Simulation summary

evGW@r2SCAN run on MgC₂ (magnesium dicarbide) in No. 136 finished: computed Eg (direct) = 5.595 eV
N12 run on C10H6Tl2F4N4 in C2/m, at 3 GPa finished: computed Eg (direct) = 1.556 eV
HISS run on Fr₉SbP₂ in No. 71 finished: computed Eg (direct) = 0.901 eV
DFT (LDA) run on c-hafnium(IV) oxide finished: computed Eg (direct) = 3.596 eV; vs experimental value: HfO2 (monoclinic, P21/c): smallest direct gap = 5.61 eV (powder, 300 K, diffuse reflectance)
mBEEF run on Pb₂HgS₂Cl₂ in No. 12 finished: computed Eg (direct) = 2.742 eV
DFT (LDA) run on Tl₃AsS₃ in No. 160, (0001)-plane biaxial strain: -1.6% finished: computed Eg (direct) = 0.423 eV
r2SCAN+D3(BJ) run on C50H60N4S2 in P-1 finished: computed Eg (direct) = 0.653 eV
DFT-HSE06 run on Ga2Si2O7 in C2/m finished: computed Eg (direct) = 5.692 eV, orientationally averaged effective hole mass (harmonic average) = 1.510 m0